Computed values

LuGe2NbO8 (I-4) | r²SCAN (remark: doubtful) | mean electron effective mass: 2.75 electron masses
Ag2GeS2Te (Cmc21) | LDA | lowest optical phonon at the zone centre (negative if imaginary): 23.39 cm⁻¹
GaB4P4Sb (Imm2) | PET-OMAD-S (machine-learned potential) (remark: without LO-TO splitting) | highest zone-center phonon frequency: 728 cm⁻¹
SnMgAu2Sr (I-4m2) | PET-MAD-S 1.6 (machine-learned potential) | shear modulus (Hill average): 21.13 GPa | Young's modulus (Hill average): 57.33 GPa | elastic constant C11: 89.55 GPa | elastic constant C12: 43.79 GPa | elastic constant C13: 61.74 GPa | elastic constant C33: 90.49 GPa
AlIn2BP4 (Amm2) | LDA | calculated smallest direct gap: 0.280 eV
SnNa2GeCl6 (R3) | PET-MAD-S 1.6 (machine-learned potential) | volume: 30.4 Å³ per atom
Sr3S2Se (P-3m1) | GLLB-SC | hole mass (harmonic mean over directions): 0.694 m_e
LuYLi6As4 (C2/m), +1% biaxial strain in the (100) plane | DD-RSH-CAM+SOC | calculated smallest direct gap: 0.585 eV
Mn2GeS4 (I-42m), on the lattice of Mn2GeSe4 | LDA | largest spin moment on one atom: 4.348 μB [lab value: unstrained Mn2GeS4 (orthorhombic, Pnma): ordered moment = 4.7 μB (for Mn, 4.2 K)]
BaO2 (barium peroxide) (Cmcm) | SevenNet-l3i5 (machine-learned potential) | volume: 21.8 Å³ per atom [lab value: BaO2 (I4/mmm): volume = 16.33 Å³/atom (diffraction)]
Zr2HfC3 (P3m1) | rSCAN | calculated band gap: 0.61 eV
Fe2SrP2 (I4/mmm) | MS2 | density of states within about 0.4 eV of the Fermi level: 0.556 states/eV per atom
Al3Ga2Se8 (C2/m) | r²SCAN (remark: without LO-TO splitting) | highest zone-center phonon frequency: 331 cm⁻¹
Al4SrBaS4Se4 (C222), at 6 GPa | DD-RSH-CAM | calculated smallest direct gap: 4.860 eV
Ra4S3O (C2/m) | r2SCAN+D4 | energy of mixing from RaO and RaS in the P63/mmc structure: 87.31 meV/atom
InCoSc2 (P4/mmm), -0.5% biaxial strain in the (100) plane | PBEsol+DMFT | largest lasting moment of a d shell in the paramagnet: 0.588 μB | largest instantaneous moment of a d shell: 1.521 μB | mass enhancement of the quasiparticles: 1.754
Cd5SnS2Te4 (Cm), on the lattice of SnGe5S2Te4 | r²SCAN | calculated band gap: 0.00 eV
MgPdSrBa (R3m) | optB86b-vdW (remark: doubtful) | mean Fermi velocity: 2.884 10⁵ m/s
BaSrI2Cl2 (R3m) | vdW-DF3-opt1 | volume: 36.9 Å³ per atom
Cd3Ca2Se4Te (Cm), +2.25% uniaxial strain along [100] | r²SCAN | volume: 25.7 Å³ per atom
InTlFr2Br6 (Fm-3m) | HSE06 | formation energy: -1.41 eV per atom
SnZn5Si (P4/mmm) | SevenNet-0 (machine-learned potential) | volume: 18.4 Å³ per atom
GaNiO3 (P63/mmc), +0.5% biaxial strain in the (11-20) plane | r²SCAN | density of states within about 0.2 eV of the Fermi level: 0.233 states/eV per atom | spin polarisation near the Fermi level: 100 % | largest spin moment on one atom: 1.008 μB | energy relative to the unstrained cell: -0.435 meV/atom | mean in-plane stress, positive in tension: -1.979 GPa
In3AsO4 (P63) | SevenNet-0 (machine-learned potential) | shear modulus (Hill average): 8.29 GPa | Young's modulus (Hill average): 21.10 GPa | elastic constant C11: 21.65 GPa | elastic constant C12: 8.81 GPa | elastic constant C13: 12.01 GPa | elastic constant C33: 35.26 GPa